SevenNet-l3i5 (machine-learned potential) gives Nb2AlN3 in No. 187 (remark: without LO-TO splitting) a highest phonon wavenumber at q = 0 (without LO–TO splitting) of 763 cm-1.
Measurements on SiO2 (P42/mnm) find a highest zone-centre phonon of 966.2 cm⁻¹ (Raman). BKS (force field) gives orthorhombic tridymite (silicon(IV) oxide) in No. 20 (remark: without LO-TO splitting) a highest phonon wavenumber at q = 0 (without LO–TO splitting) of 1266 cm-1.
MACE-MPA-0+D3(BJ) (machine-learned potential) predicts that Ba2BiTaO6 in No. 14 (remark: without LO-TO splitting) has a highest phonon wavenumber at q = 0 (without LO–TO splitting) of 728 cm-1.
PET-OMAD-S (machine-learned potential) gives InGaN2 in No. 156 (remark: without LO-TO splitting) a highest phonon wavenumber at q = 0 (without LO–TO splitting) of 671 cm-1.
Experiment gives unstrained LiC (Immm) a highest zone-centre phonon of 1872 cm⁻¹ (powder, Raman at room temperature). PBEsol predicts that LiC in No. 71 (+4.5% (001) biaxial strain, out-of-plane dimension fixed) (remark: without LO-TO splitting) has a highest phonon wavenumber at q = 0 (without LO–TO splitting) of 1857 cm-1.
r2SCAN gives Ge2SeTe in No. 123 (remark: without LO-TO splitting) a highest phonon wavenumber at q = 0 (without LO–TO splitting) of 90 cm-1.
In experiments on AlN (F-43m), the highest zone-centre phonon is 646 cm⁻¹ (film, infrared spectroscopic ellipsometry). PW91 predicts that AlN (aluminium nitride) in No. 225 (at p = 3 GPa) (remark: without LO-TO splitting) has a highest phonon wavenumber at q = 0 (without LO–TO splitting) of 454 cm-1.
SevenNet-0 (machine-learned potential) predicts that CaHgOS in No. 186 (remark: without LO-TO splitting) has a highest phonon wavenumber at q = 0 (without LO–TO splitting) of 463 cm-1.
Measurements on unstrained Ge (4-layer polytype, P63/mmc) find a highest zone-centre phonon of 299 cm⁻¹ (powder, Raman). PBE gives hexagonal-diamond Ge in P63/mmc (-0.75% biaxial strain in the (0001) plane) (remark: without LO-TO splitting) a highest phonon wavenumber at q = 0 (without LO–TO splitting) of 284 cm-1.
MACE-MPA-0 (machine-learned potential) gives wurtzite aluminum monophosphide in No. 186 (remark: without LO-TO splitting) a highest phonon wavenumber at q = 0 (without LO–TO splitting) of 397 cm-1.
PBE predicts that sinoite (disilicon dinitride oxide) (under uniaxial strain of +2.4% in the [010] direction) (remark: without LO-TO splitting) has a highest phonon wavenumber at q = 0 (without LO–TO splitting) of 1046 cm-1.
As measured, unstrained BaTiO3 (P4mm) has a highest zone-centre phonon of 515 cm⁻¹ (single crystal, Raman). PBEsol predicts that tetragonal perovskite barium metatitanate (+1.5% (001) biaxial strain, out-of-plane dimension fixed) (remark: without LO-TO splitting) has a highest phonon wavenumber at q = 0 (without LO–TO splitting) of 511 cm-1.
PBE gives PbSiGe2 in P-4m2 (remark: without LO-TO splitting) a highest phonon wavenumber at q = 0 (without LO–TO splitting) of 339 cm-1.
PET-OMat-S (machine-learned potential) predicts that TiW3Co8 in No. 115 (remark: without LO-TO splitting) has a highest phonon wavenumber at q = 0 (without LO–TO splitting) of 390 cm-1.
PET-OMAD-S (machine-learned potential) gives an ultrathin sheet of WAsBr (isotropic in-plane strain of +1%) (remark: without LO-TO splitting) a highest phonon wavenumber at q = 0 (without LO–TO splitting) of 254 cm-1.
SevenNet-0+D3(BJ) (machine-learned potential) gives MoCrS4 in P-6m2 (+1.2% biaxial strain in the (0001) plane) (remark: without LO-TO splitting) a highest phonon wavenumber at q = 0 (without LO–TO splitting) of 421 cm-1.